{"compound": "Be10HfZr", "space_group": "P6/mmm, No. 191", "method": "PET-OMAD-S (machine-learned potential)", "elastic-constant Debye temperature T_D [K]": 686.4}
{"compound": "HfTa2C3", "space_group": "C2/m", "system": "Zr substituting for Ta, 1 in 10", "method": "r2SCAN", "lattice parameter a [Å]": 5.546, "unit-cell parameter b [Å]": 9.609, "c [Å]": 3.203, "doped-site bond distance d_avg, averaged over the 6 nearest neighbours [Å]": 2.305, "change in cell volume per atom [%]": 1.053}
{"compound": "Bi2AlFeO6", "space_group": "R3, No. 146", "method": "PBEsol", "remark": "not the ground state", "lattice parameter a [Å]": 5.474, "c [Å]": 13.56}
{"compound": "Cu2O (red copper oxide)", "space_group": "Pn-3m, No. 224", "method": "PBEsol", "mean atomic volume [Å³/atom]": 12.6, "experimental value": "volume 12.97 Å³/atom (diffraction)"}
{"compound": "Hf3Zr2N5", "space_group": "R-3m, No. 166", "method": "PBE", "lattice parameter a [Å]": 3.230, "c [Å]": 39.55}
{"compound": "L12-ordered Fe3Pt", "method": "r2SCAN", "average DOS within approximately ±0.2 eV of the Fermi level [states/eV per atom]": 0.990, "mean carrier speed at the Fermi energy [10⁵ m/s]": 2.878, "spin polarization near E_F [%]": -72.93, "maximum spin magnetic moment on a single atom [μ_B]": 3.088, "experimental value": "ordered moment 2.7 μB (for Fe)"}
{"compound": "stishovite (silicon(IV) oxide)", "system": "(110) surface plane, 5.9-Å-thick slab", "method": "non-SCC DFTB (tight binding)", "surface energy σ [J/m2]": 0.62, "experimental value": "SiO2 (amorphous): mean surface energy 0.26 J/m² (296 K, total surface energy, anhydrous, heat of solution)"}
{"compound": "ZrSnS4", "space_group": "P2/m, No. 10", "system": "2D form, 3 ML", "method": "HSE06", "ionization potential (IP) [eV]": 7.21}
{"compound": "PtPdSi", "space_group": "I-4m2", "method": "PET-OMAD-S (machine-learned potential)", "remark": "doubtful", "elastic tensor component C44 [GPa]": 45.52, "polycrystalline Poisson's ratio ν (Hill average)": 0.404, "longitudinal wave velocity of the polycrystalline aggregate [km/s]": 4.550, "polycrystalline transverse sound velocity [km/s]": 1.825, "elastic-constant Debye temperature T_D [K]": 249.1}
{"compound": "LuTaO4 (lutetium orthotantalate)", "space_group": "P2/c, No. 13", "system": "(001) surface plane, 7.9-Å-thick slab", "method": "PBEsol", "ionization potential (IP) [eV]": 6.33}
{"compound": "hexagonal zinc monoselenide (10-10) surface", "system": "3.5-Å-thick slab", "method": "HSE06@PBE", "calculated lowest direct bandgap [eV]": 3.297, "experimental value": "bulk ZnSe (wurtzite, P63mc): band gap 2.83 eV"}
{"compound": "rutile GeO2", "space_group": "P42/mnm", "system": "(100) surface, 6.7 Å film", "method": "LDA", "surface energy σ [J/m2]": 1.36}